First-principles data

crystal & symmetry & system & functional & remark & result & observed \\
\hline
C4P2F12 & P-1 & (010) surface & r2SCAN+rVV10 & - & γ_surf 0.09 J/m^2 & - \\
Ba8Au5 & C2/m & - & r2SCAN & - & mean energy for a set of vacant lattice sites 0.70 eV & - \\
HfWO4 & Cmmm & - & r2SCAN+rVV10 & the magnetic order is undecided & net magnetization 0.33 μB per atom & - \\
LiLaSe2 & P21/c & - & the study of doping limits (r2SCAN, against HSE06's band edges) & - & p-type dopability limit above the valence band edge 0.03 eV; n-type doping limit below the conduction band minimum -0.02 eV; lesser of the p-type doping limit above EV and the n-type doping limit below EC -0.02 eV & - \\
CaBiCrO5 & Pbca & - & r2SCAN+U & - & E_form -2.17 eV atom⁻¹ & - \\
Suzuki-type Na6CdCl8 & - & - & HSE06 & - & calculated direct band gap 5.62 eV & - \\
cesium dysprosium cadmium telluride (CsDyCdTe3) & Cmcm & - & the study of doping limits (r2SCAN+rVV10, against HSE06's band edges) & - & n-type doping limit below the conduction band minimum 0.391 eV; p-type dopability limit above the valence band edge -0.22 eV & - \\
Zn2TeSe & R3m & - & HSE06 & - & calculated direct band gap 1.55 eV & ZnSe0.5Te0.5 (alloy, F-43m): band gap 2.3 eV \\
ZnMnO3 & R-3 & - & r2SCAN & - & density 5.75 g cm⁻³; energy above the convex hull of competing phases 8 meV/atom; atomisation energy per atom 4.53 eV atom⁻¹ & - \\
lithium titanium nitride (LiTi7N8) & Pmmm & - & r2SCAN & - & K0 271 GPa & - \\
Na2HgSiTe4 & C2 & non-spin-polarized & r2SCAN+rVV10 & - & E_form -0.50 eV atom⁻¹ & - \\
K3La(PO4)2 & P21/m & - & G0W0 from r2SCAN & - & calculated electronic energy gap Eg in the G0W0 approximation 8.53 eV & - \\
silver gallium aluminum oxide (Ag8Ga7AlO16) & R-3m & - & HSE06 & - & net magnetization 0.00 μB per atom & - \\
CsCuS4 & P212121 & (120) surface & r2SCAN+rVV10 & perhaps lowered by a distortion & γ_surf 0.40 J/m^2 & - \\
zinc indium aluminum telluride (ZnInAlTe4) & I-4 & - & HSE06 & - & calculated energy gap 1.88 eV & - \\
Ag16CuIn15Te24Se8 & P1 & - & HSE06 & - & calculated energy gap 0.00 eV & - \\
intermetallic Cu7Ag & Pmmm & B interstitial defect (B_i) & r2SCAN & - & interstitial boron binding energy -1.48 eV; lattice volume expansion due to a single boron interstitial 9.7 Å^3; ΔM_tot of the cell on adding one B atom 0.00 μB & - \\
pyroxene CaCoGe2O6 & - & - & r2SCAN+U & - & max. atomic moment 2.62 μB; saturation magnetisation μ_0M_s 0.00 T; ferromagnetic stabilization energy relative to the lowest competing magnetic order -3 meV per magnetic atom & ordered moment 3.28 μB (for Co, 1.4 K, neutron powder diffraction) \\
ScHf5 & P-62m & - & r2SCAN & - & elongation of the Wulff polyhedron 1.08; flatness of the Wulff polyhedron 1; percentage area of the main crystallographic form in the equilibrium habit 42 %; weighted surface energy of the Wulff shape 1.904 J/m^2; E_form (5 nm NP) 0.328 eV atom⁻¹; sphericity (Wulff construction) 0.96 & - \\
Ti4MoTe4 & I4/m & (210) surface & PBEsol & - & work function φ 3.63 eV & - \\
zirconium selenide (Zr2Se3) & C2/m & (010) surface & r2SCAN & - & γ_surf 0.55 J/m^2 & - \\
SrCd2P2 & P-3m1 & - & r2SCAN & - & E_form -0.75 eV atom⁻¹ & - \\
platinum germanide (Pt3Ge2) & Cmcm & (100) surface, slab: large & RPBE & - & DFT-RPBE adsorption energy E_ads of O 0.40 eV; E_ads of CO (RPBE) -1.12 eV; E_ads(O) − E_ads(CO) (RPBE) 1.52 eV & - \\
intermetallic PrThRh2 & Amm2 & (001) surface & RPA, on RPBE's structures & - & ΔE_ads of CO at the RPA level -1.38 eV & - \\